PET-OMat-S (machine-learned potential) run on tetragonal Al₈Fe₄Y (I4/mmm) finished: mean atomic volume = 14.6 Å^3/atom
PBE run on tetragonal BeLiP (P4/nmm) finished: mean atomic volume = 13.0 Å^3/atom; vs observed: volume 13.15 Å³/atom (diffraction)
PBEsol run on cubic CsSb (F4̄3m) finished: mean atomic volume = 75.7 Å^3/atom; vs observed: CsSb (P212121): volume 46.16 Å³/atom (diffraction)
PET-MAD-S 1.6 (machine-learned potential) run on orthorhombic NbTiGe₂Si₂ (F222), +2% uniaxial strain along [010] finished: mean atomic volume = 15.3 Å^3/atom